Calculated properties

When Ba2TaNbO7 (Amm2) (on the lattice of Sr2TaNbO7) is calculated with r2SCAN meta-GGA, the mean electron mass is 0.92 electron masses. We ran GGA-PBEsol on FeTi2S4 (Fd-3m) (at 2 GPa) and found that its volume is 16.8 Å³ per atom. When MoNi3 (R-3m) is calculated with HSEsol, the calculated band gap is 0.00 eV. We ran r2SCAN meta-GGA on Rb2TcF6 (P-3m1) and found that its density is 4.378 g/cm³, its mean distance to the nearest neighbour is 2.158 Å, its lattice constant a is 5.950 Å, its lattice constant c is 4.736 Å and its mean distance from the Rb site to its 12 nearest neighbours is 2.988 Å. In the lab, it shows a = 5.949, c = 4.759 Å (single crystal, 200 K, single-crystal X-ray diffraction).